Calculated properties

We ran r2SCAN+rVV10 on the (001) surface of InSbSe3 (space group P21/m) and found that its ionization potential is 5.41 eV.

When the (100) surface of TlVO3 (space group Pbcm) is calculated with DFT (r2SCAN), the ionization potential is 6.40 eV.

When the (101) surface of InSe (space group Pnnm) is calculated with r2SCAN+rVV10, the ionization potential is 5.51 eV.

We ran DFT (r2SCAN) on a (001) slab of KSrTiTaN4 (space group P4/nmm) and found that its ionization potential is 2.95 eV.

We ran r2SCAN+U+rVV10 on the (001) surface of WMoO6 (space group P21) and found that its ionization potential is 8.14 eV.

When a (100) slab of CsSiAsTe (space group P-43m) is calculated with DFT (r2SCAN), the ionization potential is 3.63 eV.

We ran DFT (r2SCAN) on a (110) slab of cubic pyrochlore thulium digermanate (remark: 4f levels left out) and found that its ionization potential is 5.13 eV.

When the (010) surface of RbAsN2 (space group Cmce) is calculated with DFT (r2SCAN), the ionization potential is 2.51 eV.

When a (100) slab of CaAu2O2 (space group I41/amd) is calculated with r2SCAN+rVV10, the ionization potential is 4.65 eV.

We ran DFT (r2SCAN) on a (11-1) slab of BiSc3(BO3)4 (space group C2/c) and found that its ionization potential is 6.66 eV.

When a (311) slab of CeHf2O6 (space group Pbcn) is calculated with DFT (r2SCAN), the ionization potential is 6.83 eV.

When a (10-10) slab of trigonal tellurium is calculated with r2SCAN+rVV10, the ionization potential is 4.93 eV. Experimentally, Te (P3121) has an ionisation energy of 4.9 eV (photoemission threshold).

When a (100) slab of alpha-tin(II) selenide is calculated with r2SCAN+rVV10, the ionization potential is 4.69 eV. In the lab, it shows an ionisation energy of 4.92 eV (orthorhombic (GeS-type, Pnma), (100) face, XPS secondary cut-off).

We ran r2SCAN+rVV10 on a (0001) slab of TeS2 (tellurium disulfide) (space group P-3m1) and found that its ionization potential is 6.14 eV.

We ran DFT (r2SCAN) on the (001) surface of Hf2N2IBr (space group P21/m) and found that its ionization potential is 6.30 eV.

We ran r2SCAN+U+rVV10 on a (10-14) slab of KCoO2 (space group R-3m) (nonmagnetic calculation) and found that its ionization potential is 3.26 eV.

We ran DFT (r2SCAN) on a (1-10) slab of LuY2CuO6 (space group P-1) and found that its ionization potential is 6.01 eV.

We ran DFT (r2SCAN) on the (112) surface of SnGe2 (space group I41/amd) and found that its ionization potential is 4.65 eV.

When the (011) surface of CaLaGe3 (space group Fddd) is calculated with DFT (r2SCAN), the ionization potential is 3.56 eV.

We ran DFT (r2SCAN) on a (11-2) slab of KTa(PO4)2 (space group C2/m) and found that its ionization potential is 7.92 eV.

We ran DFT (r2SCAN) on a (101) slab of SrCrO3 (strontium chromite) (space group P4/mmm) and found that its ionization potential is 4.31 eV.

We ran DFT (r2SCAN) on a (110) slab of La2ZnSiN4 (space group I-4) and found that its ionization potential is 2.61 eV.

We ran DFT (r2SCAN) on a (100) slab of BiBO3 (bismuth orthoborate) (space group P21/c) and found that its ionization potential is 5.88 eV.

When a (010) slab of ordered Mg0.5Cd0.5SiP2 (space group Pc) is calculated with r2SCAN+rVV10, the ionization potential is 5.74 eV.